Computed values

We ran PET-OMat-S (machine-learned potential) on ordered CdS₀.₈Se₀.₂ (space group I4/mmm, tetragonal) and found that its ΔH_f is -0.5 eV atom⁻¹.
When MnCoPtPd (space group Pmm2, orthorhombic) (uniaxial strain ∥ [100]: -1%) is calculated with PBE, the longest center-to-vertex distance in the Mn coordination polyhedron is 2.785 angstrom and the mean lateral strain ε_lat is 0.266 %.
We ran TPSS on Ti₃VAl₂C₂ (space group P3m1, trigonal) and found that its N(E) within ~0.2 eV of E_F is 0.421 states/eV per atom.
When AlMoGeN (space group P6̄m2, hexagonal) (at 1.5 GPa) is calculated with LDA, the atomic volume is 13 Å3/atom.
When Mg₂CrSeO₈ (space group Amm2, orthorhombic) (constrained to the Mg₂CrMoO₈ lattice) is calculated with PBEsol, the computed band gap E_g is 2.6 eV.
We ran PBEsol on MnAl₂TiO₆ (space group R3, rhombohedral) and found that its atomic volume is 10 Å3/atom.
When In₄AlBAs₆ (space group P3m1, trigonal) is calculated with r²SCAN0, the computed E_g^dir is 0.576 eV.
We ran PBE on elpasolite Cs2LiYCl6 (space group Fm-3m) (at 6 GPa) and found that its lowest zone-center optical phonon frequency (negative if imaginary) is 55.75 cm-1 and its mean electronic dielectric constant ε_∞ is 3.269.
We ran r²SCAN on Ru₂PtNi (space group P3m1, trigonal) ((0001) biaxial strain, ε = -1.5%) and found that its mean Fermi speed is 3.364 10⁵ m/s, its energy relative to the unstrained structure is 10.32 meV/atom and its direction-averaged in-plane stress σ_ip (positive for tension) is -8.319 GPa.
Experimentally, ZnO (P63mc) has a volume of 11.80 Å³/atom (diffraction). We ran PBEsol on BCT-ZnO and found that its atomic volume is 12 Å3/atom.
When PbZn₅S₆ (space group P3m1, trigonal) is calculated with PBEsol, the volumetric mass density is 4.766 g/cc, the mean distance to the closest neighbouring atom is 2.358 angstrom, the unit-cell edge length a is 3.826 angstrom, the c-axis length is 19.97 angstrom and the avg. NN distance at the Pb site (4 neighbors) is 2.791 angstrom.
We ran PBE on RbKCd2F6 (space group Fm-3m) and found that its computed band gap E_g is 3.1 eV.
When Hf2NbVN4 (space group C2/m) is calculated with PBEsol, the net magnetic moment μ is 0.0 μB per atom.
We ran PBE+rVV10L on WMoSe4 (space group P-6m2) and found that its CBM effective mass is 0.54 mₑ.
We ran HSE03 on YAl2N3 (space group P-3m1) and found that its computed band gap E_g is 1.5 eV.
When Na₃TlF₆ (space group Fm3̄m, cubic) is calculated with GW (G₀W₀@PBEsol), the computed band gap E_g is 6.9 eV.